{"formula": "HgZn5S4Se2", "sg": "Cm", "case": "+1.5% isotropic strain within the (001) plane", "xc": "SevenNet-0+D3(BJ) (machine-learned potential)", "volume per atom [Å^3/atom]": 21.9}
{"formula": "K2PtCl4 (potassium chloroplatinite)", "sg": "P4/mmm", "observed": "volume 29.23 Å³/atom (diffraction)", "xc": "PET-OMAD-S (machine-learned potential)", "volume per atom [Å^3/atom]": 28.5}
{"formula": "Li2CS3", "sg": "P63/mcm", "xc": "MACE-MPA-0 (machine-learned potential)", "volume per atom [Å^3/atom]": 16.0}
{"formula": "WMoGeSi3", "sg": "Amm2", "xc": "GGA-PBE", "volume per atom [Å^3/atom]": 14.1}